Computed values

PW91 predicts that LaRu$_{2}$P$_{2}$ [I4/mmm, #139] has an electronic density of states near the Fermi level (within about 0.2 eV) of 0.498 states/eV per atom. DFT-PBEsol gives B2PN [P-4m2] a calculated band gap E$_{g}$ of 0.30 eV. DFT-PBE gives niobium carbide (NbC) [P6$_{3}$/mmc, #194] an electronic density of states near the Fermi level (within about 0.4 eV) of 0.478 states/eV per atom. PBE+D3(BJ) gives a 2D sheet of arsenic triselenide (As$_{2}$Se$_{3}$) [P2$_{1}$/c, #14] (layer count 1) a calculated E$_{g}$ (direct) of 1.659 eV. As measured, bulk As2Se3 (phase not stated) has a smallest direct gap of 2.0 eV (single crystal, 300 K, optical absorption). DFT-PBE predicts that Sn on the Al site (Sn$_{Al}$) in SbNi$_{2}$AlO$_{6}$ [R3, #146] (on 1 of 4 sublattice sites) (remark: doubtful) has a total spin magnetic moment of the cell of 0.347 Bohr magnetons and a maximum local spin moment of 1.472 Bohr magnetons. DFT-PBE predicts that the (11$\bar{2}$0) surface plane of ordered Ga$_{0.5}$Sc$_{0.5}$N [R3m, #160] (film thickness 6.6 Å) has an electron affinity of 2.58 eV. DFT-r2SCAN predicts that the (110) surface plane of V$_{2}$CN [P4/mmm, #123] (film thickness 8.3 Å) has a calculated band gap E$_{g}$ of 0.00 eV. HSE06@PBE gives the (100) surface plane of t-hafnium oxide (film thickness 5.4 Å) an electron affinity of 1.73 eV. Experiment gives HfO2 (phase not stated) an electron affinity of 2.5 eV. DFT-HSE06 gives a (10$\bar{1}$0)-oriented film of zinc telluride (ZnTe) (thickness: approx. 11 Å) an ionisation energy of 5.63 eV. MACE-MPA-0 (machine-learned potential) predicts that a neutral Al vacancy (V$_{Al}$) (site 3 of 3) in InGa$_{2}$Al$_{3}$As$_{2}$P$_{4}$ [P1, #1] (36-atom simulation cell, with respect to the elemental phases) has a defect formation energy of 3.05 eV. PBE+D3(BJ) predicts that a 2D sheet of WTiS$_{2}$Se$_{2}$ [Cm, #8] (2 monolayers) has a cleaving energy of 0.59 J m-2. DFT-r2SCAN gives cubic calcium titanate a G$_{VRH}$ of 116.4 GPa, a VRH Young's modulus of 291.2 GPa, a C11 of 372.7 GPa, a C12 of 105.8 GPa, a C44 of 106.3 GPa and a polycrystalline Poisson's ratio ν (Hill average) of 0.251. When CaTiO3 (Pnma) is measured, the shear modulus is 106 GPa (ultrasonic interferometry). When CaTiO3 (perovskite, Pnma) is measured, the Poisson's ratio is 0.25. HSE06@PBE predicts that a sheet of HfS3 [P21/m] (2 layers) has an ionisation energy of 6.44 eV. DFT (LDA) predicts that a neutral O vacancy (V$_{O}$) (next to 1 Ge, 1 O, 1 Si and 1 Sn) in ordered Sn$_{0.25}$Ge$_{0.25}$Si$_{0.5}$O$_{2}$ [Cmm2, #35] (24-atom simulation cell, with respect to the elemental phases) (remark: doubtful: it includes the strain energy of another functional's geometry) has a defect formation energy of 4.22 eV. PBE0 gives a neutral B vacancy (V$_{B}$) in lithium boron nitride (Li$_{3}$BN$_{2}$) [I4$_{1}$/amd, #141] (24-atom host supercell) (remark: doubtful) a calculated largest spacing between adjacent energy levels near the Fermi level of 2.525 eV. DFT-PBEsol gives Mg on the Zn site (Mg$_{Zn}$) in Ta$_{6}$NiZn [Pm$\bar{3}$, #200] (on 1 of 4 sublattice sites) a substitution energy of 1.11 eV.